DFT results

| Crystal | Symmetry | Theory | Result | experiment |
|---|---|---|---|---|
| KAsSe2 | Cc | r2SCANh | lattice constant a 7.839 Å; lattice constant b 10.787 Å; lattice constant c 12.728 Å; cell angle β 107.79 degrees | - |
| Cs2AgF4 | Cmce | vdW-DF-cx | lattice constant a 14.351 Å; lattice constant b 6.404 Å; lattice constant c 6.404 Å | - |
| LiI | Fm-3m | r2SCAN+D3 | lattice constant a 5.950 Å | a = 6.025 Å (cubic rock salt, powder XRD) |
| Sb2O5 | C2/c | PBE0 | lattice constant a 12.673 Å; lattice constant b 4.798 Å; lattice constant c 5.439 Å; cell angle β 103.70 degrees | a = 12.65, b = 4.78, c = 5.42 Å (powder, X-ray diffraction, on the paper's own axes) |